First-principles data

Compound & Space group & System & Method & Remark & Result & lab value \\
\hline
Fe$_3$Co & Cmmm & - & DFT-PBE & - & calculated bandgap 0.0 eV & - \\
RuAl & - & (110) film, about 8 Å thick, with Si for the outermost Al & DFT-PBE & - & density of states N(E) averaged over approximately E$_F$ ± 0.2 eV 0.657 states/eV per atom & - \\
alpha-LiBi & - & - & DFT (LDA) & - & density of states N(E) averaged over approximately E$_F$ ± 0.2 eV 0.328 states/eV per atom; average Fermi velocity 13.09 10⁵ m/s & - \\
MnVFe$_2$Co$_2$Si$_2$ & P$\bar{4}$m2 & - & PET-OMat-S (machine-learned potential) & - & E$_{mix}$ (ref. VFeCoSi and MnFeCoSi, both F$\bar{4}$3m) -5.965 meV/atom & - \\
Zr$_3$Ge$_3$N$_8$ & C2 & - & DFT-PBE & - & volume per atom 13 Å³/atom & - \\
α-quartz SiO2 & P3221 & - & DFT-PBE & doubtful: it includes the strain energy of another functional's geometry & ΔH$_f$ -2.8 eV per atom & formation enthalpy -910.9 kJ/mol (298 K, Kubaschewski thermochemical tables) \\
InGaZnO4 & R3m & neutral O vacancy (next to 1 Ga and 3 In), 28-atom cell, from the pure elements & MACE-MPA-0 (machine-learned potential) & - & formation enthalpy 4.6 eV & - \\
MnFeCo & P3m1 & (11-20) surface, 6.1 Å film & DFT-PBEsol & doubtful & magnetic moment 1.2 μ_B/atom & - \\
TlBiTe2 & - & (11-20) film, about 11 Å thick, with Sc for the outermost Bi & r2SCAN+rVV10 & - & EA 4.1 eV & - \\
(100) RuCoSi$_2$ surface & P2$_1$ & thickness t = 4.6 Å & PET-OMat-S (machine-learned potential) & - & specific surface energy 2.4 J/m² & - \\
ZnSiN$_2$ & R3m & - & SevenNet-l3i5+D3(BJ) (machine-learned potential) & - & volume per atom 10 Å³/atom & - \\
(001) HfSnSe$_4$ surface & I4$_1$/a & thickness t = 13.7 Å & DFT-PBE & - & density of states N(E) averaged over approximately E$_F$ ± 0.2 eV 0.377 states/eV per atom & - \\
HfCoSi & F-43m & (110) surface, 8.2 Å film & DFT-PBE & - & ⟨d$_{NN}$⟩ 2.378 Å; extent of the slab's atomic coordinates along the surface normal 6.183 Å; closest atom–atom distance 2.340 Å & - \\
(11$\bar{2}$0) CdMgTe$_2$ surface & P3m1 & thickness t = 4.6 Å & DFT-PBE & - & ⟨d$_{NN}$⟩ 2.763 Å; extent of the slab's atomic coordinates along the surface normal 2.847 Å; closest atom–atom distance 2.747 Å & - \\
Ga$_3$Al$_3$N$_4$P$_2$ & Cm & C dopant on a P site (next to 2 Al and 2 Ga), C doping level: 16.7% & PBE+D3(BJ) & - & calculated HOMO-LUMO energy gap ΔE$_{HL}$ 0.000 eV & - \\
PbHgSTe & R3m & neutral S vacancy, 32-atom cell & DFT-r2SCAN & - & mean outward displacement of first-shell atoms from the defect site -0.250 Å; largest displacement of a host atom 1.091 Å & - \\